Computed values

KCuHfTe3 (P2_1/m)
functional: r²SCAN
theoretical least direct gap: 0.29 eV

MoBr2F (C2/m)
functional: r2SCAN+rVV10
theoretical least direct gap: 1.91 eV

BeB2S4 (I-42m)
functional: HSEsol
theoretical least direct gap: 2.50 eV
density: 2.78 g/cm³
energy above competing phases: 58 meV/atom

TlBiSeBr2 (P21/m)
functional: rev-vdW-DF2
theoretical least direct gap: 1.64 eV

orthorhombic BiSbSe3 (Pnma)
functional: HSE06
theoretical least direct gap: 1.34 eV

Pb2TiO3(CO3) (R-3)
functional: HSE06
theoretical least direct gap: 1.86 eV

RbBeB3O6 (P1)
functional: r2SCAN+rVV10
theoretical least direct gap: 6.26 eV

BaCoF5 (C2/m)
functional: r2SCAN+U
theoretical least direct gap: 2.42 eV

CsLuS2 (R-3m)
functional: r2SCANh
theoretical least direct gap: 3.77 eV
density: 5.55 g/cm³

SrBiO2Br (Cmcm)
functional: HSEsol
theoretical least direct gap: 4.50 eV
density: 6.64 g/cm³
energy above competing phases: -78 meV/atom

Ba3BeO3Te (P6_3/mmc)
functional: PBE
theoretical least direct gap: 2.98 eV

LiTlZn2Se4 (I-42m)
functional: HSE06
theoretical least direct gap: 1.80 eV

InGaTe2I2 (P3m1)
functional: HSE06
theoretical least direct gap: 1.56 eV

palladium phosphide sulfide (C2/c)
functional: HSEsol
theoretical least direct gap: 2.24 eV
density: 5.17 g/cm³
energy above competing phases: -64 meV/atom
measured: PdPS (Pbcn): band gap = 1.45 eV; PdPS (PdPS type, Pbcn): density = 5.23 g/cm³ (298 K, X-ray density)

La2FeWN5 (P4/mmm)
functional: r²SCAN
theoretical least direct gap: 0.34 eV

Ba4Lu2Ti2O11 (R-3m)
functional: HSE06
theoretical least direct gap: 5.48 eV
density: 6.27 g/cm³